First-principles data

crystal, symmetry, experiment, method, remark, transverse elastic wave velocity in the polycrystal [km s⁻¹], Debye temperature from elastic constants [K]
La2OS2, Ibam, -, GGA-PBEsol, -, 2.415, 289.1
Cd2Si2P3As, C2, -, GGA-PBEsol, -, 2.974, 354.7
Cu2HgSiSe3S, "Cm, no. 8", -, PET-MAD-S 1.6 (machine-learned potential), -, 2.066, 247.2
Al4As3Sb, Pmm2, -, GGA-PBEsol, -, 3.058, 349.4
Ba3SrAu2O4I2, "Cm, no. 8", -, MACE-MPA-0 (machine-learned potential), -, 1.409, 154.3
Sr2ZnO3, "Immm, no. 71", -, BEEF-vdW, -, 2.974, 394.1
V3GaO6, "R3, no. 146", -, GGA-PBEsol, -, 3.141, 493.9
Cu3Sc2InO6, "C2/m, no. 12", -, r²SCAN, -, 2.844, 404.1
Na2Li2Zn2SeS3, "Cm, no. 8", -, r²SCAN, -, 2.816, 349.9
Cd2SnSeS3, Cm, -, PET-OMat-S (machine-learned potential), -, 1.742, 189.0
Be2TeO, "Cm, no. 8", -, GGA-PBEsol, -, 2.531, 331.1
Pt2CoNiCu2Al4, "Cm, no. 8", -, PET-OMat-S (machine-learned potential), -, 2.446, 334.2
Sr3Hf2TiPt6, "Cmmm, no. 65", -, PET-OMat-S (machine-learned potential), -, 1.669, 201.2
BeHgCdS3, Imm2, -, GGA-PBEsol, -, 2.070, 251.7
Hf4Ge3C, "Pm-3m, no. 221", -, GGA-PBEsol, -, 2.538, 323.9
Y4N2BrCl5, "Cm, no. 8", -, PET-OMAD-S (machine-learned potential), -, 2.163, 252.3
ZnCd4SeTe4, "Imm2, no. 44", -, GGA-PBEsol, -, 1.637, 173.3
K2Na2Mg3ZnP4, "Fmm2, no. 42", -, GGA-PBEsol, -, 2.866, 336.9
Ag4Ge2S4TeSe, "Cm, no. 8", -, GGA-PBEsol, -, 1.718, 201.5
Ga4BiSb3, "P-43m, no. 215", -, PET-OMAD-S (machine-learned potential), -, 1.973, 212.4
Ga4S4TeSe, "Imm2, no. 44", -, PET-OMAD-S (machine-learned potential), -, 2.256, 254.1
Ta3NbGa2B2, "Cm, no. 8", -, PET-OMat-S (machine-learned potential), -, 2.965, 395.4
K2InCl5, "C2, no. 5", -, GGA-PBEsol, -, 1.181, 121.7
Na2Fe2OSe2, "I4/mmm, no. 139", "Debye temperature 277 K (polycrystal, calorimetric, T^3 term of low-temperature heat capacity)", GGA-PBEsol, -, 2.422, 312.7
Ag2Zn2AlInSe6, "P1, no. 1", -, PET-MAD-S 1.6 (machine-learned potential), -, 1.867, 213.5
IrCo2Al2Ga, "I4/mmm, no. 139", -, SevenNet-l3i5 (machine-learned potential), -, 2.593, 373.9
Hf3Ta5V4, I4mm, -, PET-OMat-S (machine-learned potential), -, 1.617, 208.7
Sc9Ni2Pd, Immm, -, PET-OMat-S (machine-learned potential), -, 2.759, 334.6
CsKScInCl6, "R3, no. 146", -, MACE-MPA-0 (machine-learned potential), -, 1.517, 157.0
NbVW, "P-3m1, no. 164", -, HISS, doubtful: it relaxed to a cell whose proportions differ from the given one's by over 8%, 2.451, 329.3
La2YCd3, P-3m1, -, PET-MAD-S 1.6 (machine-learned potential), -, 1.591, 173.9
Cu4Co4Pt2MnNi, "I4/mmm, no. 139", -, MACE-MPA-0 (machine-learned potential), -, 2.720, 388.3